Computed values

formula & space group & case & functional & remark & result & observed \\
\hline
K2SrTa2O7 & I4/mmm & - & r2SCAN meta-GGA & - & computed E_g (direct) 3.05 eV & - \\
tetragonal LiCeBi2 & #129 & - & r²SCAN+rVV10 & - & E_form -0.81 eV per atom & - \\
rhombohedral H3B7O9 & #146 & - & DFT (PBE) & - & mean atomic volume 27.0 Å³ per atom & - \\
triclinic K2FeSbSe4 & #2 & - & r²SCAN+rVV10 & - & mass density 4.01 g/cm^3; decomposition energy (negative if stable) 23 meV per atom; cohesive energy 3.38 eV per atom & - \\
monoclinic BaSO3 & #11 & - & r²SCAN+rVV10 & - & shear modulus μ 31 GPa; Young's modulus 78 GPa & - \\
Mn3Mo2O8 & P1 & - & r2SCAN meta-GGA & - & E_form -1.99 eV per atom & - \\
MoKrI3 & P63/mmc & double counting: following, kelvin: 600 & PBEsol+DMFT at 600 K, paramagnetic & - & band gap of the paramagnetic state from DMFT 0.0 eV; largest long-time local moment (z component, paramagnetic DMFT) 2.4 μB; largest instantaneous local magnetic moment along one axis from DMFT 2.75 μB & - \\
Hf2Ni & I4/mcm & - & r2SCAN meta-GGA & - & magnetization M 0.00 Bohr magnetons per atom & - \\
cubic SrMgAg2 & #225 & - & DFT (PBE) & - & E_form -0.20 eV per atom & - \\
trigonal ordered Hf0.75Ti1.25Al & #164 & - & r2SCAN meta-GGA & - & E_form -0.34 eV per atom & - \\
monoclinic TaOI2 & #12 & - & DFT (PBE) & - & mass density 5.95 g/cm^3; decomposition energy (negative if stable) -14 meV per atom; cohesive energy 4.79 eV per atom & - \\
orthorhombic TaCuAl & #63 & - & DFT (PBE) & - & mass density 10.28 g/cm^3; decomposition energy (negative if stable) -50 meV per atom; cohesive energy 5.31 eV per atom; total DOS at the Fermi energy 0.46 per eV per atom & - \\
orthorhombic CsBeF3 & #62 & - & HSE06 hybrid DFT & - & computed band-gap energy 8.91 eV & - \\
hexagonal RbVF3 & #194 & transition: Néel & r²SCAN+U fit to orders, Monte Carlo & - & Néel temperature from energy mapping 103 K & RbVF3 (cubic perovskite, Pm-3m): Néel temperature 130 K \\
tetragonal NaNH2 & #82 & - & r2SCAN meta-GGA & - & bulk modulus B 15 GPa & - \\
TlFeS2 & C2/m & - & DFT (PBE) & - & E_form -0.46 eV per atom & - \\
MnGeTe3 & R3m & - & r²SCAN+rVV10 & - & computed band-gap energy 0.00 eV & - \\
orthorhombic K2MnCl5 & #62 & - & r²SCAN+U & - & mass density 2.48 g/cm^3; decomposition energy (negative if stable) 20 meV per atom & - \\
OsGa2As6 & P-1 & - & r2SCAN meta-GGA & - & mean atomic volume 20.2 Å³ per atom & - \\
monoclinic MnOsO4 & #13 & - & r²SCAN+U & - & largest site-resolved magnetic moment 3.94 μB; magnetization 0.53 T; abs(P(E_F)) 44 %; FM stabilisation energy against the most favourable competing order -138.4 meV per magnetic atom & - \\
triclinic MnNbF6 & #2 & - & r²SCAN+U+rVV10 & the magnetic order is undecided & magnetization M 0.00 Bohr magnetons per atom & - \\
AcSn2Br7 & P21/m & - & r²SCAN+rVV10 & - & mean atomic volume 31.9 Å³ per atom & - \\
monoclinic La5Ir2 & #15 & - & DFT (PBE) & - & E_form -0.54 eV per atom & - \\
orthorhombic CoF4 & #36 & - & r2SCAN meta-GGA & - & mass density 2.62 g/cm^3; decomposition energy (negative if stable) 67 meV per atom; cohesive energy 3.39 eV per atom & - \\
cubic BaCaPb & #216 & - & HSE06 hybrid DFT & - & computed E_g (direct) 0.82 eV; mass density 4.82 g/cm^3 & - \\
orthorhombic SrSO4 & #63 & - & r2SCAN meta-GGA & - & r2SCAN-calculated ε_inf 2.47 & - \\
K4CuO4 & I4/m & - & r²SCAN+rVV10 & the magnetic order is undecided & largest site-resolved magnetic moment 0.23 μB; magnetization 0.08 T; FM stabilisation energy against the most favourable competing order 0.0 meV per magnetic atom & - \\
LiGaSi2O6 clinopyroxene & #15 & - & HSE06 hybrid DFT & - & computed band-gap energy 6.52 eV & - \\
monoclinic NaHP2O6 & #9 & - & r2SCAN meta-GGA & - & mass density 2.31 g/cm^3; decomposition energy (negative if stable) 33 meV per atom; cohesive energy 4.84 eV per atom & - \\
cubic NiAl & #198 & compare: structure & DFT (PBEsol) & - & V_0 (PBEsol) 11.98 Å³ per atom; formation energy calculated with the PBEsol functional -0.642 eV per atom & NiAl (Pm-3m): volume 11.96 Å³/atom (diffraction); NiAl (β′, Pm-3m): formation enthalpy -118 kJ/mol (298 K) \\
orthorhombic Eu4Cr2N5H3 & #47 & - & r2SCAN meta-GGA & - & shear modulus μ 85 GPa; Young's modulus 212 GPa & - \\
tetragonal LiCrVF6 & #102 & - & r²SCAN+U & - & mass density 3.71 g/cm^3 & - \\